Computed values

formula, symmetry, system, method, remark, result, experiment
rhombohedral Pb2O3 (lead oxide), R-3, "antimony-on-lead substitution (6-fold site), substituted fraction x = 1/16", DFT-HSE06, -, computed widest gap in the density of states around E_F 1.691 eV; computed electronic gap between occupied and empty levels 0.000 eV, -
orthorhombic Ge2HfO8Sn, Cmmm, -, HISS+SOC, -, electron effective mass m* 0.33 m_0, -
Mg4ZnGa, P4/mmm, "(110) surface, 11.5 Å film", DFT-r2SCAN, -, surface energy σ 0.8 J m-2, -
tetragonal intermetallic CrPd2Au, P4/mmm, "copper-on-gold substitution, substituted fraction x = 1/8", DFT-PBEsol, -, N(E) within ~0.4 eV of E_F 0.891 states/eV per atom; spin polarisation of the electronic states near the Fermi level 75.72 %; M_tot per cell 26.25 μ_B; maximum local spin moment 3.203 μ_B, -
FeNiTe (iron nickel telluride), -, "manganese-on-iron substitution in a sheet, substituted fraction x = 1/8", DFT (LDA), -, WF 4.1 eV, -
orthorhombic Al4AsPSb2, Amm2, -, DFT-PBEsol, -, electron effective mass m* 0.16 m_0, -
Zr5Zn4Ga, P4/mmm, "(110) surface, 4.4 Å film", DFT-HSE06, -, WF 3.6 eV, -
monoclinic intermetallic CsKZnSn, P21/m, "neutral tin-on-zinc antisite, 32-atom cell, μ_i = μ_i(pure element)", DFT-HSE06, -, energy of formation 0.5 eV, -
tetragonal rutile O2Sn, -, "sodium-on-tin substitution, Na doping level: 25%", DFT-PBEsol, -, computed widest gap in the density of states around E_F 1.148 eV; computed electronic gap between occupied and empty levels 0.000 eV, "undoped O2Sn (rutile, P42/mnm): band gap 3.8 eV (powder, UV-vis-NIR diffuse reflectance)"
hexagonal intermetallic Cu6InGa, P-6m2, "neutral indium-on-copper antisite (site 2 of 2), 24-atom cell, μ_i = μ_i(pure element)", r2SCAN+SOC, doubtful: it includes the strain energy of another functional's geometry, energy of formation 0.8 eV, -
monoclinic intermetallic Nb4W3Mo4, C2/m, -, r2SCAN+SOC, -, N(E) within ~0.4 eV of E_F 0.518 states/eV per atom, -
monoclinic intermetallic Au2Ag3Zn6, C2/m, "(100) slab, 6.2 Å thick film", DFT-r2SCAN, -, computed energy band gap 0.0 eV, -
tetragonal intermetallic Ti2MoCu, P4/mmm, "(110) slab, 6.7 Å thick film", DFT-r2SCAN, -, average nearest-neighbor distance 2.610 Å; slab thickness d between the centres of the outermost atoms 4.376 Å; shortest interatomic distance d_min 2.593 Å, -
rhombohedral intermetallic Fe4Co3, R-3m, "(0001) slab, 11.3 Å thick film", PET-OMat-S (machine-learned potential), -, surface energy σ 2.5 J m-2, -
cubic intermetallic TiIrCoAl, F-43m, "iron-on-iridium substitution, substituted fraction x = 1/8", DFT-r2SCAN, "doubtful: the average over energy may be far from the value at the Fermi level itself, and can even change the other way", spin polarisation of the electronic states near the Fermi level 86.11 %, -
CrAl, P4/nmm, "neutral H interstitial, 32-atom cell, Al-rich", DFT (LDA), doubtful: it includes the strain energy of another functional's geometry, energy of formation -0.4 eV, -
orthorhombic TiV3O8 (titanium vanadium oxide), Immm, -, GAM, doubtful: it includes the strain energy of another functional's geometry, "energy of mixing ΔE_mix (reference states: VO2 and TiO2, both in space group Pnnm) 17.12 meV per atom", -
cubic Rb2PdF6 (rubidium palladium fluoride), Fm-3m, "(111) slab, 9.9 Å thick film", rev-vdW-DF2, -, electron affinity 4.4 eV, -
D019 WIr3, P63/mmc, "Y substituting for W, 1 in 6", r2SCAN+SOC, -, N(E) within ~0.4 eV of E_F 0.458 states/eV per atom, -
trigonal SeTe3Zn4, P3m1, "neutral tellurium-on-selenium antisite, cell size N_atoms = 32", LC-ωPBE, -, computed widest gap in the density of states around E_F 6.223 eV; computed electronic gap between occupied and empty levels 6.223 eV, -
monoclinic intermetallic CoAg3Cu2, C2/m, -, PET-OMat-S (machine-learned potential), -, formation energy from the elements 0.2 eV per atom, -
triclinic intermetallic Ag3Cu4, P1, "neutral silver vacancy (next to 5 Ag and 7 Cu), cell size N_atoms = 35", DFT-r2SCAN, -, "avg. 1NN radial relaxation around the defect (+ outward, − inward) -0.057 Å; largest atomic shift in the host crystal 0.111 Å", -
tetragonal intermetallic Ti3Pt5, P4/mmm, "(110) slab, 7.0 Å thick film", DFT-HSE06, -, computed energy band gap 0.0 eV, -
AlB2-type B2Y, -, "platinum-on-yttrium substitution, substituted fraction x = 1/18", TM, doubtful: it includes the strain energy of another functional's geometry, substitutional energy 2.0 eV, -
Sc5Bi4Se (scandium bismuth selenide), -, "film with its surfaces parallel to the (001) planes, thickness t ≈ 15 Å (ordered-cell indices), Sb substitution at the outermost Bi sites", DFT-PBEsol, -, WF 4.0 eV, -
YZn2Ga, -, "(10-10) film, about 7 Å thick (on the ordered crystal's own axes), with La for the outermost Y", WC, -, WF 2.9 eV, -
rhombohedral Al2Ga3P3Sb2, R3m, "selenium-on-antimony substitution (next to 4 Ga), substituted fraction x = 1/8", DFT-HSE06, -, N(E) within ~0.4 eV of E_F 0.146 states/eV per atom, -
triclinic intermetallic Co3Cu3Al8, P-1, "neutral cobalt vacancy (13-fold site), 28-atom cell, μ_i = μ_i(pure element)", SOGGA11, doubtful: it includes the strain energy of another functional's geometry, energy of formation 0.8 eV, -
monoclinic CaMnF6 (calcium manganese fluoride), C2/m, "(010) slab, 8.6 Å thick film", vdW-DF-cx, -, valence band maximum below the vacuum level 6.5 eV, -
Cd2Hg2SeTe3, Pm, -, PET-OMat-S (machine-learned potential), -, formation energy from the elements -0.3 eV per atom, -
HfPtSe2Te2, -, "neutral hafnium vacancy in a sheet, 36-atom cell, μ_i = μ_i(pure element)", DFT-r2SCAN, -, energy of formation 5.5 eV, -
orthorhombic AsB5P2Sb2, Imm2, "(010) slab, 6.8 Å thick film", DFT-HSE06, -, valence band maximum below the vacuum level 5.3 eV, -